First-principles data

[Tersoff (force field)] ZnO (P3m1), +2.4% biaxial strain in the (0001) plane (remark: without LO-TO splitting): highest zone-center phonon = 634 cm⁻¹; vs expt.: unstrained ZnO (P63mc): highest zone-centre phonon 551.7 cm⁻¹ (single crystal, 10 K, inelastic neutron scattering)
[rVV10] HfTe2 (hafnium ditelluride) (R-3m) (remark: without LO-TO splitting): highest zone-center phonon = 175 cm⁻¹